crystal & symmetry & system & experiment & method & result \\
\hline
elemental chlorine (Cl) & Cmce, No. 64 & - & - & DD-PBE0 & computed smallest direct gap 6.203 eV \\
Cs2PbTe2 & Ibam & +2.4% biaxial strain in the (001) plane & - & PBEsol & computed smallest direct gap 1.640 eV \\
CaCu₂SiS₃Se & Cm, No. 8 & - & - & PBEsol0 & computed smallest direct gap 3.575 eV \\
strontium aluminum niobate (Sr₂AlNbO₆) & C2/m, No. 12 & - & - & BLYP & computed smallest direct gap 2.877 eV \\
CaSr₂BaS₄ & Cmmm, No. 65 & (001) plane strained biaxially by -3%, remaining dimensions unchanged & - & PBEsol+D3 & computed smallest direct gap 1.870 eV \\
ilmenite-type calcium metastannate & - & (0001) plane strained biaxially by -4.5%, remaining dimensions unchanged & - & r2SCAN & computed smallest direct gap 4.799 eV \\
C₂N₂S & Cmce, No. 64 & in the unit cell of C₂N₂Se & - & mTASK & computed smallest direct gap 5.188 eV \\
C10H8BrSb3O2 & P21/m & - & - & B1WC & computed smallest direct gap 0.966 eV \\
TiLa₃O₄Cl₅ & Pnma, No. 62 & (100) plane strained biaxially by -3%, remaining dimensions unchanged & - & HSE06 & computed smallest direct gap 5.269 eV; hole mass (harmonic mean over directions) 0.852 m_e; energy relative to the unstrained cell 21.09 meV/atom; mean in-plane stress, positive in tension -6.317 GPa \\
NiCdF6 & R-3 & -1% uniaxial strain along [0001] & - & MN12-SX & computed smallest direct gap 4.366 eV \\
strontium calcium orthosilicate (SrCaSiO₄) & Cmcm, No. 63 & - & - & r2SCAN & computed smallest direct gap 4.787 eV \\
SnCoCuSe₄ & Imma, No. 74 & in the unit cell of CuCoSnS₄ & - & HSE12s & computed smallest direct gap 0.657 eV \\
PbBeMgSiAs₄ & C2, No. 5 & - & - & GW (G₀W₀@r²SCAN) & computed smallest direct gap 0.728 eV \\
CoRb₃H₆ & Fm3̄m, No. 225 & (111) plane strained biaxially by +2.4%, remaining dimensions unchanged & - & MS2 & computed smallest direct gap 2.961 eV \\
HgCu₂SiS₂Se₂ & Fmm2, No. 42 & - & - & HSE06 & computed smallest direct gap 1.383 eV; hole mass (harmonic mean over directions) 0.388 m_e \\
Ti4Te3SeH4I4 & R3m & - & - & PBE0 & computed smallest direct gap 2.635 eV \\
InAlSb2 & R3m & - & - & GW (G₀W₀@PBE) & computed smallest direct gap 0.989 eV \\
LaAlTeSe & Pm & -1.5% uniaxial strain along [010] & - & HSE06 & computed smallest direct gap 1.206 eV; energy relative to the unstrained cell 1.439 meV/atom; uniaxial stress, positive in tension -1.118 GPa \\
TaScS₄ & P2/m, No. 10 & - & - & HSE06+D3(BJ) & computed smallest direct gap 0.564 eV; shear modulus (Hill average) 36.34 GPa; Young's modulus (Hill average) 86.83 GPa; Poisson's ratio (Hill average) 0.195 \\
potassium metatantalate (KTaO₃) & Pm3̄m, No. 221 & - & smallest direct gap = 4.35 eV (single crystal, spectroscopic ellipsometry) & DD-r²SCANH & computed smallest direct gap 4.672 eV \\
antiferrodistortive strontium titanium trioxide & - & at a pressure of 3 GPa & SrTiO3 (perovskite, I4/mcm) at ambient pressure: band gap = 3.26 eV (single crystal, 3 K, optical absorption) & HSE06 & computed smallest direct gap 3.404 eV \\
Al₈PAs₅Sb₂ & R3m, No. 160 & (112̄0)-plane biaxial strain: +1% & - & r²SCANh & computed smallest direct gap 1.515 eV \\
AlSeCl & Pmmn, No. 59 & - & - & r²SCAN50 & computed smallest direct gap 4.809 eV; median energy of the optical transitions 10.68 eV \\
mercury(II) sulfide (HgS) & R3m, No. 160 & - & HgS (α (cinnabar, hexagonal), P3121): band gap = 2.0 eV & HISS & computed smallest direct gap 0.874 eV; hole mass (harmonic mean over directions) 0.209 m_e \\